Tl2SnF6 (P-3m1): theory against experiment

### Lattice constant c
| source | value | notes |
|---|---|---|
| PBE | 4.966 Å | calculated |
| PBEsol | 4.794 Å | calculated |
| lab | 4.878 Å | powder X-ray diffraction |

### Lattice constant a
| source | value | notes |
|---|---|---|
| PBE | 6.177 Å | calculated |
| PBEsol | 6.01 Å | calculated |
| lab | 6.09 Å | powder X-ray diffraction |